Simulation summary

formula; symmetry; system; experiment; theory; remark; result
Ti6AlSnC2; Fm-3m; -; -; r²SCAN; -; "unit-cell parameter a 8.396 Å; calculated density 5.128 g/cm³; average nearest-neighbor distance ⟨dNN⟩ 2.273 Å"
AuIn5S4Se4; P-42m; -; -; GGA-PBEsol; -; lowest optical phonon frequency at Γ (imaginary shown as negative) -30.62 cm⁻¹
TaCo6Ti5; Cmmm; at 10 GPa; -; r²SCAN; -; "DOS within ~0.4 eV of EF 0.640 states/eV per atom; DOS spin polarization near EF 67.52 %; largest local spin magnetic moment μ_spin 1.278 μ_B"
TaCo4Al5; P4/mmm; -; -; AM05; doubtful: it includes the strain energy of another functional's geometry; ΔHf -0.55 eV per atom
ZrMo3Se2Te6; P3m1; -; -; rev-vdW-DF2; -; ΔHf -0.46 eV per atom
C12H12Br2Cl2AuN2; P-1; +2.4% uniaxial strain along [100]; -; rVV10; -; volume 12.3 Å³/atom
Cu2HgZrS2Te2; C2; -2.25% uniaxial strain along [001], other dimensions held; -; HSE; -; "calculated lowest direct bandgap 1.167 eV; strain energy 3.039 meV/atom; uniaxial stress σ (positive in tension) -1.542 GPa"
FeCo5Ga4; P4/mmm; +1.6% biaxial strain in the (100) plane, other dimensions held; -; r²SCAN; doubtful; "DOS within ~0.2 eV of EF 0.332 states/eV per atom; DOS spin polarization near EF 10.92 %; largest local spin magnetic moment μ_spin 3.025 μ_B"
Mg2HgZnSe4; R3m; -; -; vdW-DF-cx; -; ΔHf -0.85 eV per atom
Mn4P3; C2/m; at 12 GPa; -; SOGGA; -; magnetic moment per atom 0.98 Bohr magnetons per atom
germanium tetrabromide (GeBr4); I-42m; at 3 GPa; GeBr4 (P21/c) at ambient pressure: volume = 34.68 Å³/atom (93 K, diffraction); MACE-MPA-0+D3(BJ) (machine-learned potential); -; volume 29.4 Å³/atom
PbC2O4; C2/c; -; -; HSE06+BSE; -; "exciton binding energy (lowest direct state) 1.517 eV; real part of the complex refractive index at 589 nm with excitonic effects 2.084"
Mg3NbAu4; P4/mmm; -1% biaxial strain in the (001) plane; -; HISS+SOC; -; calculated Eg 0.00 eV
Fe3Co3Pt2; Fmmm; -1.5% biaxial strain in the (010) plane; -; GGA-PBEsol; -; volume 11.9 Å³/atom
VPb2; P6222; -; -; MACE-MPA-0 (machine-learned potential); "not the ground state; doubtful: it relaxed to a cell whose proportions differ from the given one's by over 8%"; bulk modulus B0 41 GPa
Cs2GeClBr3; Immm; -; -; GGA-PBEsol; without LO-TO splitting; maximum zone-center phonon frequency (no LO-TO splitting) 127 cm⁻¹
AlN; Fm-3m; -3% uniaxial strain along [110], other dimensions held; -; GGA-PBEsol; -; "directionally averaged hole effective mass (harmonic mean) 0.619 m₀; strain energy 15.70 meV/atom; uniaxial stress σ (positive in tension) -20.70 GPa"
InGa2NAs2; P3m1; -; -; r²SCAN; -; volume 20.6 Å³/atom
MgCd3Te4; P-43m; -; -; PET-OMat-S (machine-learned potential); -; ΔHf -0.57 eV per atom
Ru3IrNiAl5; P4mm; -; -; GGA-PBEsol; -; bulk modulus B0 214 GPa
GaAlN2; P3m1; P3m1 order with 50% unlike pairs; -; LAK; doubtful: it includes the strain energy of another functional's geometry; total energy minus that of the P3m1 configuration in which 25% of pairs are unlike 0.709 meV/atom
NbRh2Co; P4/mmm; -; -; GGA-PBEsol; -; volume 13.4 Å³/atom
Cu2HgSiSSe3; Cm; -; -; GGA-PBEsol; -; "Hill-averaged shear modulus GH 25.56 GPa; aggregate Young's modulus Y (VRH) 68.55 GPa; Poisson's ratio (Voigt–Reuss–Hill average) 0.341; longitudinal wave speed cL in a polycrystal 4.176 km s⁻¹; polycrystalline shear wave velocity 2.051 km s⁻¹; elastic Debye temperature θD 247.2 K"
HfTaS2Se2; C2/m; -; -; r2SCAN+D3(BJ); -; ΔHf -1.36 eV per atom